NbWTi2C4 (R3m) was studied in DFT (r2SCAN), where its density of states N(E) averaged over approximately E_F ± 0.2 eV equals 0.338 states/eV per atom. Within hybrid DFT (HSE06), Ag2InSnSb2 (R3m) (ε_[0001] = -2.25%, uniaxial) is found to have a density of states N(E) averaged over approximately E_F ± 0.2 eV of 0.289 states/eV per atom, a strain energy of 1.278 meV/atom and a uniaxial stress (+ tensile, − compressive) of -0.722 GPa. LaScRh (P4/nmm) was studied in vdW-DF2 (remark: doubtful: it relaxed to a cell whose proportions differ from the given one's by over 8%), where its density of states N(E) averaged over approximately E_F ± 0.2 eV equals 1.464 states/eV per atom. Within DFT (r2SCAN), CoRh2In (Fm-3m) is found to have a density of states N(E) averaged over approximately E_F ± 0.2 eV of 1.129 states/eV per atom, a ⟨v_F⟩ of 1.747 10⁵ m/s, a near-E_F spin polarization of -78.97 % and a highest spin moment of any atom of 2.210 μ_B. Within SG4, Pd2Mg3 (P-3m1) is found to have a density of states N(E) averaged over approximately E_F ± 0.2 eV of 0.383 states/eV per atom, a G_VRH of 31.38 GPa, an E_VRH of 82.69 GPa, an elastic stiffness constant C11 of 115.3 GPa, an elastic stiffness constant C12 of 61.34 GPa and an elastic stiffness constant C13 of 46.88 GPa. MnCu4In (F-43m) (uniaxial strain ∥ [110]: +3%, transverse dimensions constant) was studied in SCAN+rVV10, where its density of states N(E) averaged over approximately E_F ± 0.2 eV equals 0.319 states/eV per atom, its near-E_F spin polarization equals 24.07 % and its highest spin moment of any atom equals 4.191 μ_B. Experimentally, unstrained MnCu4In (P63mc) has an ordered moment of 4.5 μB (for Mn, at 22 K, by neutron diffraction). Within LDA+SOC, ordered Hf0.5Zr0.5Se1.5Te0.5 (P3m1) (under biaxial strain of +2% in the (0001) plane) is found to have a density of states N(E) averaged over approximately E_F ± 0.2 eV of 0.201 states/eV per atom. Within HISS, NbRh5 (Cmmm) (ε_biax = +2.4% in the (001) plane, all other strains zero) is found to have a density of states N(E) averaged over approximately E_F ± 0.2 eV of 0.451 states/eV per atom, a strain energy of 31.03 meV/atom and a ⟨σ_∥⟩ (tension positive) of 13.98 GPa. Within DFT (r2SCAN), TiNb2VN4 (Pmm2) is found to have a density of states N(E) averaged over approximately E_F ± 0.2 eV of 0.422 states/eV per atom. Within HSE12s, WPt5 (P-62m) is found to have a density of states N(E) averaged over approximately E_F ± 0.2 eV of 0.817 states/eV per atom. Ni3InSn2 (P6/mmm) (under biaxial strain of +1.5% in the (0001) plane) was studied in WC, where its density of states N(E) averaged over approximately E_F ± 0.2 eV equals 0.375 states/eV per atom. iron monophosphide (I4_1md) was studied in PBEsol+SOC, where its density of states N(E) averaged over approximately E_F ± 0.2 eV equals 0.517 states/eV per atom, its highest spin moment of any atom equals 1.124 μ_B and its max. abs. orbital moment on a single atom equals 0.007 μ_B. When FeP (Pnma) is measured, the ordered moment is 0.4 μB (for Fe, roughly, by neutron diffraction). Within DFT (PBEsol), Cu2HgGeSe2Te2 (Fmm2) (under biaxial strain of +0.8% in the (010) plane) is found to have a density of states N(E) averaged over approximately E_F ± 0.2 eV of 0.110 states/eV per atom, a strain energy of 1.033 meV/atom and a ⟨σ_∥⟩ (tension positive) of 0.790 GPa. Within TPSS, Ba2NiLi (R3m) is found to have a density of states N(E) averaged over approximately E_F ± 0.2 eV of 1.019 states/eV per atom and a ⟨v_F⟩ of 2.498 10⁵ m/s. Within DFT (PBEsol), Ir6Ge2Si (P-6) is found to have a density of states N(E) averaged over approximately E_F ± 0.2 eV of 0.967 states/eV per atom. Within BEEF-vdW, Ti3Ge (I4/mmm) is found to have a density of states N(E) averaged over approximately E_F ± 0.2 eV of 1.014 states/eV per atom, a ⟨v_F⟩ of 2.427 10⁵ m/s, a G_VRH of 64.00 GPa, an E_VRH of 163.9 GPa, an elastic stiffness constant C11 of 171.4 GPa and an elastic stiffness constant C12 of 127.0 GPa. ThCr2Si2-type SrCo2Si2 (I4/mmm) (under biaxial strain of +1% in the (001) plane) was studied in DFT-LDA, where its density of states N(E) averaged over approximately E_F ± 0.2 eV equals 0.541 states/eV per atom, its strain energy equals 2.154 meV/atom and its ⟨σ_∥⟩ (tension positive) equals 2.015 GPa. Zn4AuCu (P4/mmm) (lattice fixed to that of Pd4AuCu) was studied in r2SCAN+rVV10, where its density of states N(E) averaged over approximately E_F ± 0.2 eV equals 0.217 states/eV per atom. Within DFT (PBEsol), LaNi2PC (Cmcm) is found to have a density of states N(E) averaged over approximately E_F ± 0.2 eV of 0.787 states/eV per atom, a G_VRH of 77.70 GPa, an E_VRH of 198.4 GPa, a Hill-averaged Poisson ratio of 0.277, an aggregate compressional wave velocity V_P of 5.889 km/s and a polycrystalline transverse sound velocity of 3.273 km/s. Mo2P3 (P-6m2) (under biaxial strain of +2.25% in the (0001) plane) was studied in hybrid DFT (HSE06), where its density of states N(E) averaged over approximately E_F ± 0.2 eV equals 0.140 states/eV per atom, its strain energy equals 14.74 meV/atom and its ⟨σ_∥⟩ (tension positive) equals 6.671 GPa. Ir4CuAl3 (P4/mmm) was studied in DFT (r2SCAN), where its density of states N(E) averaged over approximately E_F ± 0.2 eV equals 0.303 states/eV per atom. Zn2Si (P-3m1) was studied in DFT (r2SCAN), where its density of states N(E) averaged over approximately E_F ± 0.2 eV equals 0.288 states/eV per atom, its ⟨v_F⟩ equals 13.46 10⁵ m/s, its ħω_p (directional average) equals 12.00 eV, its ħω_p,ab equals 11.83 eV, its intraband plasma energy for polarisation parallel to the c axis equals 12.32 eV and its direction-averaged resistivity scaling figure of merit (ρ_0λ) equals 5.739 10⁻¹⁶ Ω m². OsPt5 (Cmmm) was studied in AM05, where its density of states N(E) averaged over approximately E_F ± 0.2 eV equals 1.291 states/eV per atom. Within HSE12, V2AlO (P6_3/mmc) is found to have a density of states N(E) averaged over approximately E_F ± 0.2 eV of 0.380 states/eV per atom.